DFT results

Calculations on Zn$_{2}$Ni$_{2}$Co$_{2}$ZrHf (P$\bar{4}$m2) with HISS yield a density of states within about 0.2 eV of the Fermi level of 0.425 states/eV per atom. Calculations on Al1 Ge1 O6 Ta1 (No. 102) (ε_[001] = +2%, uniaxial) with PBEsol yield a volume of 10.1 Å³ per atom. Calculations on Sc$_{2}$MgGeO$_{6}$ (R3) (in the MgSc$_{2}$HfO$_{6}$ lattice) with PBEsol yield a bulk modulus of 116 GPa. Calculations on ordered Sn$_{3.5}$Si$_{2.5}$Pb (R3m) with r2SCAN yield a density of states within about 0.4 eV of the Fermi level of 0.152 states/eV per atom. Calculations on Al$_{4}$CuTi$_{2}$ (R$\bar{3}$m) with LDA yield a density of states within about 0.2 eV of the Fermi level of 0.706 states/eV per atom. Calculations on AlCu (P$\bar{6}$m2) with r2SCAN yield a volume of 15.5 Å³ per atom. When AlCu (C2/m) is measured, the volume is 14.03 Å³/atom (diffraction). Calculations on SnKAs (P6$_{3}$mc) ((10$\bar{1}$0) biaxial strain, ε = +1%) with r2SCAN yield a volume of 32.1 Å³ per atom. Experimentally, unstrained SnKAs (P63mc) has a volume of 31.21 Å³/atom (diffraction). With r2SCAN, we obtain for BiSc$_{5}$Se$_{4}$ (Immm) a bulk modulus of 81 GPa. With HSE06, we obtain for GaRh$_{4}$Mg$_{3}$ (P4/mmm) a calculated band gap of 0.00 eV. Calculations on SrLi$_{2}$GeSe$_{4}$ (I$\bar{4}$2m) with r2SCAN yield an onset of strong absorption (10 per μm) of 3.221 eV, a reflectance at 589 nm of 19.73 %, a refractive index at 589 nm of 2.598, an extinction coefficient at 589 nm of 0.004, a refractive index at 193 nm of 2.039 and an extinction coefficient at 193 nm of 1.838. Calculations on PtZr$_{2}$Si$_{2}$ (Immm) with r2SCAN yield an elastic Debye temperature of 449.3 K. Calculations on LuPt2Al2 (P4/nmm) (-1% uniaxial strain along [110]) with PET-OMat-S (machine-learned potential) yield a volume of 18.0 Å³ per atom.